{"compound": "CaLaAuNi", "space_group": "Amm2", "method": "DFT (r2SCAN)", "density [g/cm³]": 7.348, "mean distance to the nearest neighbour [Å]": 2.810, "lattice constant a [Å]": 4.707, "lattice constant b [Å]": 4.058, "lattice constant c [Å]": 10.29, "mean distance from the Au site to its 2 nearest neighbours [Å]": 2.698}
{"compound": "MgSnAsSb", "space_group": "R3m", "method": "TM", "remark": "doubtful", "mean electron mass [electron masses]": 0.06}
{"compound": "CaO", "system": "+3% [110] uniaxial strain, lateral dimensions fixed", "method": "DFT-PBEsol", "remark": "without LO-TO splitting", "top optical phonon [cm⁻¹]": 278, "expt.": "unstrained CaO (Fm-3m): highest zone-centre phonon 295 cm⁻¹ (infrared dielectric response)"}
{"compound": "In3Al2AsSb4", "space_group": "R3m", "system": "external pressure of 1.5 GPa", "method": "DFT-PBEsol", "lowest optical phonon at the zone centre (negative if imaginary) [cm⁻¹]": 25.25}
{"compound": "GeSc2STe3", "space_group": "R3m", "system": "-0.5% (0001) biaxial strain", "method": "rVV10", "volume [Å³ per atom]": 27}
{"compound": "A15 Cr3Ge", "system": "-2% (001) biaxial strain", "method": "hybrid DFT (HSE06)", "remark": "without LO-TO splitting", "top optical phonon [cm⁻¹]": 371}
{"compound": "InAsO4", "space_group": "Cmmm", "method": "mBJ", "mean electron mass [electron masses]": 0.28}
{"compound": "NaLi2BiBr6", "space_group": "R-3", "system": "+1.5% (0001) biaxial strain", "method": "HISS+SOC", "calculated smallest direct gap [eV]": 3.598}
{"compound": "L10 VPt", "system": "-2% (001) biaxial strain", "method": "hybrid DFT (HSE06)", "density of states within about 0.2 eV of the Fermi level [states/eV per atom]": 0.403, "mean Fermi velocity [10⁵ m/s]": 7.345, "energy relative to the unstrained cell [meV/atom]": 20.56, "mean in-plane stress, positive in tension [GPa]": -13.19}
{"compound": "Ta2NbCN2", "space_group": "Pm", "method": "DFT-PBEsol", "energy of formation [eV per atom]": -1.0}
{"compound": "Cd5ZnS3Se3", "space_group": "R3", "method": "MACE-MPA-0 (machine-learned potential)", "volume [Å³ per atom]": 27}
{"compound": "ordered Sc0.5Al0.5N", "space_group": "P-4m2", "system": "-1% (110) biaxial strain", "method": "DD-RSH-CAM", "calculated band gap [eV]": 3.8}
{"compound": "Mg5VO6", "space_group": "C2/m", "method": "MACE-MPA-0 (machine-learned potential)", "remark": "without LO-TO splitting", "top optical phonon [cm⁻¹]": 494}
{"compound": "AlPSSe3", "space_group": "P1", "method": "DFT (r2SCAN)", "volume [Å³ per atom]": 26}
{"compound": "Fe3GaAl2", "space_group": "P4/mmm", "system": "-2.4% (001) biaxial strain", "method": "DFT (r2SCAN)", "remark": "doubtful: it relaxed to a cell whose proportions differ from the given one's by over 8%", "net moment [μB per atom]": 1.0}
{"compound": "MgTe", "space_group": "P42/mnm", "system": "external pressure of 1 GPa", "method": "DFT-PBEsol", "volume [Å³ per atom]": 34, "expt.": "MgTe (P63mc) at ambient pressure: volume 33.00 Å³/atom (diffraction)"}